Simulation summary

Crystal & Space group & System & observed & Functional & Remark & Result \\
\hline
cubic TaRu$_3$ & Pm$\bar{3}$m & keeping the TaCo$_3$ lattice & - & PBE & - & mean density of states in a window of roughly ±0.2 eV centred on E$_F$ 0.830 states/eV per atom; average v$_F$ 6.285 10⁵ m/s \\
trigonal Mo$_4$Cr$_2$CN$_5$ & P3m1 & - & - & SevenNet-0 (machine-learned potential) & - & heat of formation -0.38 eV per atom \\
cubic InAlO$_3$ & Pm$\bar{3}$m & under 2 GPa pressure & - & r2SCAN & - & mean density of states in a window of roughly ±0.2 eV centred on E$_F$ 0.157 states/eV per atom \\
orthorhombic nickel germanide & Pnma & +2% biaxial strain parallel to (001) & unstrained NiGe (Pnma): volume 13.40 Å³/atom (diffraction) & vdW-DF-C09 & - & average volume per atom 13.6 Å3/atom \\
monoclinic TaNbO$_5$ & Pm & +2% biaxial strain parallel to (001) & - & PBEsol & doubtful & hole conductivity effective mass (directional harmonic mean) 2.211 m₀; energy relative to the unstrained structure 15.46 meV per atom \\
hexagonal LaCu$_3$Pt$_2$ & P6/mmm & +1.6% uniaxial deformation along [1$\bar{1}$00], cell otherwise fixed & - & vdW-DF2 & - & calculated band gap 0.00 eV \\
cubic ScMg$_3$ & Pm$\bar{3}$m & - & - & LDA & - & mean density of states in a window of roughly ±0.2 eV centred on E$_F$ 0.895 states/eV per atom; average v$_F$ 4.247 10⁵ m/s \\
rhombohedral ordered In$_{0.75}$Ga$_{0.25}$Sb$_{0.25}$P$_{0.75}$ & R3m & -0.5% biaxial strain parallel to (0001) & - & r2SCAN & without LO-TO splitting & maximum zone-center phonon frequency (no LO-TO splitting) 314 1/cm \\